Simulation summary

| Formula | Space group | Functional | Elastic constant C33 [GPa] | Elastic constant C44 [GPa] | Elastic constant C66 [GPa] | expt. |
|---|---|---|---|---|---|---|
| B2 RuAl | Pm-3m | vdW-DF3-opt2 | 330 | 126 | 126 | - |
| gadolinium hexaboride (GdB₆) | #221 | r²SCAN0 | 503 | 60.3 | 60.3 | C44 42 GPa (single crystal, 200 K, ultrasonic) |
| alpha-Zr | P63/mmc | r²SCAN0 | 172 | 56.8 | 58.0 | C33 166 GPa (single crystal), C44 32 GPa (hexagonal, single crystal, 293 K), C66 43.2 GPa (α, single crystal, 73 K) |
| europium (Eu) | #229 | DFT (PBEsol) | 20.0 | 19.9 | 19.9 | - |
| YBCO (Ba2YCu3O7) | - | vdW-DF2 | 120 | 43.1 | 74.6 | - |
| boron nitride (BN) | #216 | r²SCAN0 | 866 | 495 | 495 | C44 480 GPa (cubic) |
| YAB (YAB) | - | PBE+D3 | 259 | 69.3 | 97.6 | C33 270.9 GPa (295 K, ultrasonic pulse-echo), C44 74.9 GPa (295 K, ultrasonic pulse-echo) |
| hexagonal close-packed osmium | - | r²SCAN0 | 996 | 318 | 319 | C33 819.9 GPa (single crystal, 300 K), C44 259.2 GPa (single crystal, 300 K), C66 268 GPa (single crystal) |